At the PET-OMAD-S (machine-learned potential) level, CuAgB2H8 [P3m1] shows a V/N of 9.0 Å³/atom.
According to PET-OMat-S+D3(BJ) (machine-learned potential), InGa3Se3S [P3m1] ((0001) in-plane biaxial strain of -2%) has a V/N of 24.2 Å³/atom.
According to DFT-PBEsol, HgZnS2 [P2] (+1.2% uniaxial strain along [001]) has a V/N of 19.9 Å³/atom.
According to DFT-PBEsol, Mo7RuN8 [P-3m1] has a V/N of 9.8 Å³/atom.
According to DFT-PBEsol, CdSeO3 [Pnma] ((010) in-plane biaxial strain of +2.4%) has a V/N of 13.7 Å³/atom. Measurements on unstrained CdSeO3 (Pnma) find a volume of 13.43 Å³/atom (298 K, diffraction).
According to PET-MAD-S 1.6 (machine-learned potential), Os2Si3 [Pbcn] ((001) in-plane biaxial strain of +1.5%) has a V/N of 14.4 Å³/atom. In the lab, unstrained Os2Si3 (Pbcn) shows a volume of 13.74 Å³/atom (diffraction).
According to DFT-PBEsol, Ti2Pt2GeSi [Pmn21] (+1% axial strain in the [010] direction) has a V/N of 15.0 Å³/atom.
At the rev-vdW-DF2 level, CrTaTe4 [P2/m] (ferromagnetic (100) planes stacked antiferromagnetically) shows a V/N of 26.7 Å³/atom.
According to MACE-MPA-0 (machine-learned potential), Sc2ZnGeO6 [P-6m2] has a V/N of 11.7 Å³/atom.
At the MACE-MPA-0 (machine-learned potential) level, PbSbAsO6 [P-31c] shows a V/N of 14.3 Å³/atom.
At the DFT-PBEsol level, ordered Zr0.25Hf0.75Si [Pm] shows a V/N of 16.8 Å³/atom.
At the PET-OMat-S (machine-learned potential) level, ScGaZnO4 [R3m] (-1.5% axial strain in the [11-20] direction) shows a V/N of 11.6 Å³/atom.
According to DFT-PBE, Cs2SnICl5 [I4mm] ((100) in-plane biaxial strain of +1.5%) has a V/N of 38.0 Å³/atom.
At the DFT-PBEsol level, GeSc2Se2Te2 [I-4m2] shows a V/N of 25.6 Å³/atom.
According to DFT-PBEsol, Rb [Im-3m] has a V/N of 86.4 Å³/atom. Experiment gives it a volume of 88.56 Å³/atom (90 K, diffraction).
At the MACE-MPA-0 (machine-learned potential) level, GaAl2BN4 [Cm] shows a V/N of 9.8 Å³/atom.